Computed values

Compound & Space group & Case & Method & Remark & Result & measured \\
\hline
Ga$_{4}$N$_{3}$P & Pmn2$_{1}$, #31 & neutral vacant N site (site 2 of 2), 32-atom supercell & hybrid DFT (HSE06) & - & calculated energy separation between the highest filled and lowest empty states 0.000 eV & - \\
Mg2WRh3 & P4/mmm & neutral O interstitial, 24-atom cell & r²SCAN+rVV10 & - & electronic DOS in a window of about ±0.4 eV centered on the Fermi energy 0.574 states/eV per atom & - \\
Rb2ThAg2Se4 & C2/m & neutral Ag vacancy, 27-atom cell, from the pure elements & DFT (PBEsol) & - & formation enthalpy 1.1 eV & - \\
CoPtNiAl & R3m & (11-20) surface, 8.1 Å film & v2-sregTM & - & electronic DOS in a window of about ±0.2 eV centered on the Fermi energy 0.836 states/eV per atom; spin polarization around the Fermi energy -57.24 %; maximum site-projected spin moment 1.682 μ_B & - \\
Ba$_{3}$CuIn & C2/m, #12 & - & DFT (PBEsol) & - & lowest ω$_{opt}$(Γ) (< 0 if imaginary) 27.09 cm-1 & - \\
MgCdHgTe$_{3}$ & Cm, #8 & - & hybrid DFT (HSE06) & - & calculated VBM–CBM gap 1.5 eV & - \\
YScIr & Pnma, #62 & - & MS-B86bl & doubtful: it includes the strain energy of another functional's geometry & formation energy per atom -0.7 eV per atom & - \\
NaErO$_{2}$ & R-3m, #166 & - & PBEsol+SOC & doubtful & maximum site-projected spin moment 2.713 μ_B; max. abs. orbital moment on a single atom 4.060 μ_B & - \\
titanium diselenide & P6$_{3}$/mmc, #194 & 2D sheet, 1L & r²SCAN+D3(BJ) & - & calculated VBM–CBM gap 0.0 eV & TiSe2 (normal phase, 2 trilayers, P-3m1): band gap 0.05 eV (few layers, film, 2 layers, 300 K, ARPES lineshape fitting) \\
caesium calcium bromide & Cmcm, #63 & substitutional Tl impurity at the Cs site, on 1 of 6 sublattice sites & DFT (PBEsol) & - & calculated max. energy gap near E$_{F}$ 4.371 eV; calculated energy separation between the highest filled and lowest empty states 4.371 eV & - \\
Mn$_{2}$Ni$_{2}$PdCu & I4/mmm, #139 & - & MACE-MPA-0 (machine-learned potential) & - & K$_{0}$ 151 GPa & - \\
RhCoNi$_{4}$Al$_{6}$ & Pmm2, #25 & neutral Co-on-Al antisite defect (next to 6 Al, 2 Co, 4 Ni and 2 Rh), 24-atom supercell & DFT (r2SCAN) & - & electronic DOS in a window of about ±0.4 eV centered on the Fermi energy 0.456 states/eV per atom; spin polarization around the Fermi energy -12.78 % & - \\